With MACE-MPA-0 (machine-learned potential), we obtain for antifluorite rubidium(I) oxide (space group Fm3̄m) (P = 1 GPa) an atomic volume of 25.7 Å³ per atom. Measurements on Rb2O (Fm-3m) at ambient pressure find a volume of 25.52 Å³/atom (diffraction).
Calculations on YAgSe₂ (space group C2/m) (-1.5% (100) biaxial strain) with r2SCAN yield a lattice parameter along the a axis of 15.62 Å, a b of 4.127 Å, a c of 7.108 Å, a ρ_calc of 5.722 g cm⁻³, a nearest-neighbor distance averaged over all atoms of 2.693 Å and a shortest Ag nearest-neighbour distance of 2.619 Å. As measured, unstrained YAgSe2 (orthorhombic, AgErSe2 type, P212121) has a density of 5.79 g/cm³ (X-ray density).